DFT results

Cs4BeAs2 (cesium beryllium arsenide) (R-3m) by HSE12s → computed band gap 1.4 eV
BAl3Sb2As2 (Cmm2) by PET-OMat-S (machine-learned potential) → volume 24 Å³/atom
SrZn7O8 (P3m1) by r²SCAN → hole mass (harmonic mean over directions) 0.768 m_e
VSe (P63/mmc), +0.8% uniaxial strain along [1-100] by LDA (remark: not the ground state) → magnetic moment 1.3 μB/atom
W3Mo3Pt2 intermetallic (P-4m2), (001) plane strained biaxially by +1.2% by optPBE-vdW → density of states within about 0.2 eV of the Fermi level 0.862 states/eV per atom, energy relative to the unstrained cell 3.831 meV/atom, mean in-plane stress, positive in tension 3.327 GPa
zinc tantalate (C2), (001) in-plane biaxial strain of +2.4%, no out-of-plane cell relaxation by r²SCAN → mean distance to the nearest neighbour 1.894 Å, shortest distance from O to its first shell of neighbours 1.803 Å, longest distance from O to its first shell of neighbours 2.174 Å
Al2Se5 (C2/m) by rVV10 → volume 26 Å³/atom
Mg2Ni3Si Laves phase, uniaxial strain ∥ [0001]: -3%, transverse dimensions constant by PBEsol+DMFT → largest lasting moment of a d shell in the paramagnet 0.041 μB, largest instantaneous moment of a d shell 0.916 μB, mass enhancement of the quasiparticles 1.190
lead sulfide (R3m) by r2SCAN+rVV10 → computed band gap 1.7 eV [lab value: PbS (phase not stated): band gap 0.4 eV (298 K, depends on assumed effective masses, p-n junction measurements)]
dimolybdenum boride (P-31m) by LDA (VWN) → density of states within about 0.2 eV of the Fermi level 0.539 states/eV per atom
NiRuF6 (P312), -3% uniaxial strain along [1-100] by AM05 → computed band gap 0.0 eV
Cu2SnTe3 (copper tin telluride) (Imm2), (010) plane strained biaxially by +0.5% by r²SCAN → volume 29 Å³/atom
iron oxychloride (P2/c) by BEEF-vdW → volume 17 Å³/atom [lab value: FeOCl (Pmmn): volume 16.47 Å³/atom (diffraction)]
Rb2NaFeBr6 (Fm-3m) by vdW-DF2 (remark: not the ground state; doubtful) → hole mass (harmonic mean over directions) 1.306 m_e
Ga8P2As4BiSb (I-42m) by HSE06 → computed band gap 0.8 eV
K2NiF4-type Ca2GeO4 (I4/mmm), +1.5% biaxial strain in the (100) plane, other dimensions held by HSE06 → mean distance to the nearest neighbour 2.009 Å, shortest distance from Ca to its first shell of neighbours 2.318 Å, longest distance from Ca to its first shell of neighbours 2.665 Å